We ran HSE on AgPtZr<sub>6</sub> (Pm-3, cubic) and found that its mean atomic volume is 20.6 Å^3/atom.
When Cu<sub>2</sub>NiSc<sub>3</sub> (Cmmm, orthorhombic) ((001) biaxial strain, ε = -1.5%) is calculated with PET-OMat-S (machine-learned potential), the mean atomic volume is 16.5 Å^3/atom.
We ran HISS on Zn<sub>2</sub>Mg<sub>2</sub>BeTe<sub>5</sub> (R3m, rhombohedral) and found that its mean atomic volume is 29.1 Å^3/atom.
We ran HISS on AlGe<sub>2</sub>Sb (I-42d, tetragonal) and found that its mean atomic volume is 26.0 Å^3/atom.
We ran r²SCAN on monoclinic Al1 Ga2 In1 P4 (Cm) and found that its mean atomic volume is 21.9 Å^3/atom.
We ran MACE-MPA-0+D3(BJ) (machine-learned potential) on 2H-CuAlO2 (P63/mmc) (-2.4% biaxial strain in the (11-20) plane) and found that its mean atomic volume is 9.8 Å^3/atom. Measurements on unstrained CuAlO2 (P63/mmc) find a volume of 9.99 Å³/atom (diffraction).
We ran HSE on ordered Ge<sub>0.5</sub>Sn<sub>2.5</sub>C (R3m, rhombohedral) and found that its mean atomic volume is 22.1 Å^3/atom.
When Nb<sub>2</sub>Ti (Fd-3m, cubic) is calculated with r²SCAN, the mean atomic volume is 18.6 Å^3/atom.
When SrCaHgP2 (Cmc21) is calculated with GGA-PBEsol, the mean atomic volume is 24.0 Å^3/atom.
When AlInAgZr (Pmmm, orthorhombic) is calculated with HSE12s, the mean atomic volume is 19.4 Å^3/atom.
When Mo<sub>3</sub>Ti (Fm-3m, cubic) is calculated with DFT-LDA, the mean atomic volume is 14.9 Å^3/atom.
We ran r²SCAN on AgZnAsO4 (I-4) and found that its mean atomic volume is 14.6 Å^3/atom.